* W2ReS5Se, 2D form: r²SCAN+rVV10 density of electronic states g(E) within roughly 0.2 eV on either side of the Fermi level 0.229 states/eV per atom, spin polarization near EF 50.38 %, maximum spin magnetic moment on a single atom 0.781 μB
* NbSe2 in P-3m1, lattice parameters set to NbS2 values: PBE+D3(BJ) density of electronic states g(E) within roughly 0.2 eV on either side of the Fermi level 0.489 states/eV per atom, average Fermi velocity 5.794 10⁵ m/s, G_VRH 68.43 GPa, Hill Young's modulus EH 170.0 GPa, c11 219.1 GPa, c12 55.39 GPa
* Li2TlAl in Fm-3m: PBEsol density of electronic states g(E) within roughly 0.2 eV on either side of the Fermi level 0.297 states/eV per atom
* ScNbSb2Cl2 in P-6m2, lattice parameters set to ScNbAs2Cl2 values: PBE density of electronic states g(E) within roughly 0.2 eV on either side of the Fermi level 0.649 states/eV per atom
* Ag: AM05 density of electronic states g(E) within roughly 0.2 eV on either side of the Fermi level 0.262 states/eV per atom, average Fermi velocity 14.20 10⁵ m/s, G_VRH 35.36 GPa, Hill Young's modulus EH 96.21 GPa, c11 139.6 GPa, c12 102.4 GPa; vs experimental value: shear modulus 29.5 GPa, Young's modulus 76 GPa (fcc, annealed), C11 124 GPa (single crystal, 300 K), C12 92 GPa (cubic, single crystal, 298 K, adiabatic)
* ordered In0.875Ga0.125 in Cmmm, +1.5% [100] uniaxial strain, lateral dimensions fixed: PBE density of electronic states g(E) within roughly 0.2 eV on either side of the Fermi level 0.471 states/eV per atom, uniaxial stress (tension positive) 0.791 GPa
* ZrCoH3 in Cmcm, under biaxial strain of +1.5% in the (001) plane: PBE density of electronic states g(E) within roughly 0.2 eV on either side of the Fermi level 0.386 states/eV per atom, spin polarization near EF 5.46 %, maximum spin magnetic moment on a single atom 0.628 μB, ΔE vs. the undeformed cell 2.581 meV atom⁻¹, average in-plane stress (σxx + σyy)/2 (tensile > 0) 3.630 GPa
* Nb4AlSiC2 in Pm, under 20 GPa: PBEsol density of electronic states g(E) within roughly 0.2 eV on either side of the Fermi level 0.369 states/eV per atom
* bct Sn in I4/mmm, initial symmetry I4/mmm: optB88-vdW density of electronic states g(E) within roughly 0.2 eV on either side of the Fermi level 0.546 states/eV per atom, average Fermi velocity 15.00 10⁵ m/s
* Ti2Mo2CN in I-4m2: PBE density of electronic states g(E) within roughly 0.2 eV on either side of the Fermi level 0.837 states/eV per atom
* NbRu in R-3m: PW91 density of electronic states g(E) within roughly 0.2 eV on either side of the Fermi level 1.243 states/eV per atom, average Fermi velocity 4.338 10⁵ m/s
* LiAgGa2 in Fm-3m: PBE density of electronic states g(E) within roughly 0.2 eV on either side of the Fermi level 0.308 states/eV per atom, average Fermi velocity 11.79 10⁵ m/s